Computed values

With PBE, we obtain for monoclinic NaLi3C2O6 (C2/m, No. 12) a calculated band gap of 4.0 eV. With HSE06@PBE, we obtain for Hf3ZrO8 (P-42m) a calculated band gap of 6.4 eV. As measured, AlN (F-43m) has a band gap of 5.4 eV (zincblende, indirect). With SCAN, we obtain for cubic aluminum nitride (F-43m, No. 216) a calculated band gap of 3.9 eV. With HSE06@PBE, we obtain for trigonal ordered Mg0.75Hg0.25S (P3m1, No. 156) a calculated band gap of 2.3 eV. In experiments on BaZrO3 (perovskite, Pm-3m) at ambient pressure, the band gap is 5.0 eV (powder, optical spectroscopy). Calculations on cubic barium zirconate (Pm-3m, No. 221) (at a pressure of 3 GPa) with GLLB-SC yield a calculated band gap of 6.2 eV. Calculations on rock-salt lithium hydride (+1.5% strain applied along the [110] axis) with LDA yield a calculated band gap of 2.6 eV. With PBEsol, we obtain for BaAg4PSb (R3m) a calculated band gap of 0.0 eV. Experimentally, Ag5PS4Cl2 (Amm2) has an optical gap of 2.71 eV (at room temperature, by diffuse reflectance). With HSE06, we obtain for Ag5PS4Cl2 (Amm2) a calculated band gap of 2.5 eV.